First-principles data

compound & symmetry & case & lab value & method & remark & result \\
\hline
Cd5ZnSeS3Te2 & Cm & -3% biaxial strain in the (010) plane & - & HISS+SOC & - & computed lowest direct bandgap 1.792 eV; E(ε) − E(0) 12.83 meV per atom; mean in-plane stress σ$_{∥}$ (positive = tensile) -2.397 GPa \\
trigonal barium zincate (BaZnO$_{2}$) & P3$_{1}$21, trigonal & ε_[0001] = -1.2%, uniaxial & - & DD-r2SCANH & - & computed lowest direct bandgap 5.084 eV \\
cubic Li$_{6}$PO$_{5}$I & F$\bar{4}$3m, cubic & - & - & DSH & - & computed lowest direct bandgap 8.734 eV \\
orthorhombic MgLiVO$_{4}$ & Cmcm, orthorhombic & at p = 2.5 GPa & MgLiVO4 (Cmcm) at ambient pressure: band gap = 3.43 eV (powder, UV-Vis diffuse reflectance) & M08-HX & - & computed lowest direct bandgap 8.931 eV \\
Rb4HCl2Br & P2/m & -0.5% uniaxial strain along [100] & - & GW (G₀W₀@HSE06) & - & computed lowest direct bandgap 6.533 eV \\
YAgOTe & R-3m & - & - & AM05 & doubtful: the gap is so narrow that the bands may be crossed or inverted & computed lowest direct bandgap 0.250 eV \\
monoclinic cadmium metatantalate (CdTa$_{2}$O$_{6}$) & C2/m, monoclinic & - & - & vdW-DF2 & - & computed lowest direct bandgap 3.825 eV \\
monoclinic Zn$_{5}$S$_{2}$SeTe$_{2}$ & Cm, monoclinic & +1% biaxial strain parallel to (001) & - & DD-r2SCANH+SOC & - & computed lowest direct bandgap 2.226 eV \\
tetragonal Cs$_{2}$Mg$_{2}$PBi & P4mm, tetragonal & - & - & hybrid DFT (HSE06) & - & computed lowest direct bandgap 1.399 eV \\
Na2SnF6 & P-31m & - & - & DD-r2SCANH & - & computed lowest direct bandgap 12.05 eV \\
ScGaN2 & R-3m & +2.4% uniaxial strain along [11-20] & - & hybrid DFT (HSE06) & - & computed lowest direct bandgap 4.005 eV \\
SbAlF6 & R-3 & on the lattice of IrAlF6 & - & HISS & - & computed lowest direct bandgap 6.135 eV \\
Pt2Cl5F3 & Cm & - & - & GW (G₀W₀@r2SCAN) & - & computed lowest direct bandgap 2.292 eV \\
orthorhombic ZnCdAt$_{4}$ & P222$_{1}$, orthorhombic & under +3.6% shear between [010] and [001] & - & hybrid DFT (HSE06) & - & computed lowest direct bandgap 2.637 eV; E(ε) − E(0) 1.234 meV per atom; shearing stress (τ) 0.241 GPa \\
monoclinic Rb$_{2}$GeCl$_{2}$Br$_{4}$ & C2/m, monoclinic & - & - & DFT (LDA) & - & computed lowest direct bandgap 0.730 eV \\
orthorhombic Ca$_{3}$SnS$_{4}$ & Pmmm, orthorhombic & same cell size and shape as Ca$_{3}$GeS$_{4}$ & - & HISS & - & computed lowest direct bandgap 0.728 eV \\
rhombohedral YAuSe$_{2}$ & R$\bar{3}$m, rhombohedral & same cell size and shape as YAuS$_{2}$ & - & DD-r2SCANH & - & computed lowest direct bandgap 3.444 eV \\
rhombohedral SrPb$_{3}$S$_{4}$ & R$\bar{3}$m, rhombohedral & ε_[1$\bar{1}$00] = +0.5%, uniaxial & - & hybrid DFT (HSE06) & - & computed lowest direct bandgap 1.460 eV; E(ε) − E(0) 0.141 meV per atom; uniaxial normal stress (compression negative) 0.338 GPa \\
Rb2ThAu2Te4 & C2/m & on the lattice of K2ThAu2Te4 & - & MS0 & - & computed lowest direct bandgap 0.834 eV \\
tetragonal Sr$_{2}$Cu$_{2}$CdO$_{2}$S$_{2}$ & I4/mmm, tetragonal & - & - & OFR2 & doubtful: the gap is so narrow that the bands may be crossed or inverted & computed lowest direct bandgap 1.101 eV \\
tetragonal SrAl$_{2}$Te$_{4}$ & I422, tetragonal & - & - & hybrid DFT (HSE06) & - & computed lowest direct bandgap 2.329 eV \\
monoclinic InGa$_{4}$AlNAs$_{5}$ & Cm, monoclinic & - & - & LC-ωPBE+SOC & - & computed lowest direct bandgap 4.138 eV \\
gamma-silicon nitride & - & ε_[111] = +3%, uniaxial & unstrained Si3N4 (Fd-3m): band gap = 4.85 eV (powder, soft X-ray emission and absorption) & GFN1-xTB (tight binding) & - & computed lowest direct bandgap 4.171 eV \\
tolovkite (IrSbS) & - & - & - & PBE0 & - & computed lowest direct bandgap 3.167 eV \\
tetragonal RaAuSeF & P4/nmm, tetragonal & - & - & WC & doubtful: the gap is so narrow that the bands may be crossed or inverted & computed lowest direct bandgap 0.138 eV \\
rhombohedral HfSeH$_{2}$ & R3m, rhombohedral & - & - & GW (G₀W₀@HSE06) & - & computed lowest direct bandgap 1.673 eV \\
monoclinic KHClI & Pm, monoclinic & at p = 2 GPa & - & hybrid DFT (HSE06) & - & computed lowest direct bandgap 4.748 eV \\
Al3N2P & Imm2 & +0.8% biaxial strain in the (001) plane & - & revM06 & - & computed lowest direct bandgap 2.087 eV \\
MgZnHg4Se4Te2 & Cm & at 4 GPa & - & hybrid DFT (HSE06) & - & computed lowest direct bandgap 0.885 eV \\
trigonal CdHgZn$_{2}$Se$_{4}$ & P3m1, trigonal & same cell size and shape as CdHgZn$_{2}$S$_{4}$ & - & hybrid DFT (HSE06) & - & computed lowest direct bandgap 1.447 eV \\
orthorhombic Zn$_{5}$S$_{2}$Te$_{3}$ & Imm2, orthorhombic & - & - & PBEsol+D3(BJ) & - & computed lowest direct bandgap 0.764 eV \\
Ga4NP2As & Pmm2 & on the lattice of Al4NP2As & - & B3LYP & - & computed lowest direct bandgap 1.516 eV \\